CdSn3O4 (space group I4mm), at 2 GPa
functional: DFT (LDA)
volume: 15.4 Å³/atom

LaIrPd (space group Imma)
functional: DFT-r2SCAN
volume: 19.3 Å³/atom

Sc<sub>5</sub>Co<sub>4</sub>Ga (space group P4/mmm, no. 123)
functional: DFT-r2SCAN
volume: 16.3 Å³/atom

NdScAs (space group I4/mmm, no. 139)
functional: DFT-PBEsol
volume: 23.0 Å³/atom

AsSe (space group P2<sub>1</sub>/c, no. 14), at 2 GPa
functional: rev-vdW-DF2
volume: 23.8 Å³/atom
experiment: AsSe (P21/c) at ambient pressure: volume = 26.63 Å³/atom (diffraction)

CsKGe<sub>2</sub>As<sub>2</sub> (space group P3m1, no. 156)
functional: DFT-r2SCAN
volume: 29.3 Å³/atom

MgAl2Se4 (space group Ima2), Ima2 order
functional: DFT-HSE06
volume: 25.1 Å³/atom

Ti<sub>4</sub>FeRh (space group P4/mmm, no. 123), -1% uniaxial strain along [110]
functional: DFT-r2SCAN
volume: 14.6 Å³/atom

MgHg<sub>2</sub>S<sub>3</sub> (space group Cm, no. 8)
functional: DFT-PBEsol
remark: doubtful: it relaxed to a cell whose proportions differ from the given one's by over 8%
volume: 24.4 Å³/atom

Cd<sub>5</sub>S<sub>2</sub>Te<sub>3</sub> (space group R-3m, no. 166)
functional: PET-OMAD-S (machine-learned potential)
volume: 24.0 Å³/atom

VMn<sub>2</sub>Ge (space group P4/mmm, no. 123)
functional: TM
volume: 11.7 Å³/atom

NaCuSe (space group P6<sub>3</sub>/mmc, no. 194)
functional: DFT-HSE06
volume: 20.3 Å³/atom
experiment: NaCuSe (P4/nmm): volume = 19.11 Å³/atom (diffraction)